First-principles data

| compound | symmetry | case | method | volume [Å³/atom] | measured |
|---|---|---|---|---|---|
| Ta2O5 | Cmmm | +0.75% uniaxial strain along [010] | SevenNet-0 (machine-learned potential) | 14.2 | unstrained Ta2O5 (Pmmm): volume = 12.73 Å³/atom (diffraction) |
| orthorhombic PtCu5 | #65 | -1% uniaxial strain along [001] | MEAM (force field) | 12.4 | - |
| monoclinic Pb3Cd2Se5 | #12 | -1% biaxial strain in the (001) plane | DFT (PBEsol) | 25.5 | - |
| orthorhombic HfTiSi4 | #38 | - | MACE-MPA-0 (machine-learned potential) | 15.2 | - |
| rhombohedral TmTbNi8Cd2 | #160 | - | DFT (PBE) | 14.3 | - |
| Mn3Ag2Cu5 | P4/mmm | -0.8% biaxial strain in the (001) plane | MACE-MPA-0 (machine-learned potential) | 14.0 | - |
| KCu2BN2 | I4/mmm | - | RPBE | 13.0 | - |
| tetragonal Pb5STe4 | #139 | +0.75% biaxial strain in the (001) plane | GFN1-xTB (tight binding) | 29.1 | - |
| Te | Pm-3m | - | PBE+D3(BJ) | 31.2 | Te (P3121): volume = 33.94 Å³/atom (diffraction) |
| Cs3La3Si2I4 | Cc | -0.5% biaxial strain in the (001) plane | DFT (PBE) | 45.9 | - |
| hexagonal SiCO4 | #186 | - | SevenNet-0 (machine-learned potential) | 13.7 | - |
| As4SeO | Pc | at 1 GPa | DFT-LDA | 18.5 | - |
| monoclinic CuC5N3H4S | #4 | +0.5% biaxial strain in the (001) plane | PBE+D3(BJ) | 11.4 | unstrained CuC5N3H4S (P21): volume = 12.08 Å³/atom (293 K, diffraction) |
| Zn2Cd2SeTe3 | C2 | - | PET-OMAD-S+D3(BJ) (machine-learned potential) | 28.3 | - |
| rhombohedral Ga5AlN6 | #146 | -1.6% biaxial strain in the (0001) plane | r2SCAN meta-GGA | 11.0 | - |
| Fe2NiSi | F-43m | at 20 GPa | DFT (PBEsol) | 10.0 | - |
| Ga4InN5 | R-3m | +0.5% biaxial strain in the (0001) plane | DFT (PBEsol) | 10.1 | - |
| chalcopyrite CuGaSe2 | I-42d | - | DFT (PBEsol) | 21.5 | volume = 21.76 Å³/atom (293 K, diffraction) |
| monoclinic Mg10AlBi | #5 | - | DFT (PBE) | 22.9 | - |
| ZnPbPSb | Pmm2 | - | DFT (PBE) | 29.1 | - |
| monoclinic TiMo7 | #12 | -1% uniaxial strain along [001] | r2SCAN meta-GGA | 15.6 | - |
| cubic In4As3P | #215 | - | MACE-MPA-0 (machine-learned potential) | 28.9 | - |
| cubic Cs2PtH6 | #225 | - | MACE-MPA-0 (machine-learned potential) | 20.1 | - |
| tetragonal MoWO6 | #99 | +2.25% biaxial strain in the (001) plane | r2SCAN meta-GGA | 14.4 | - |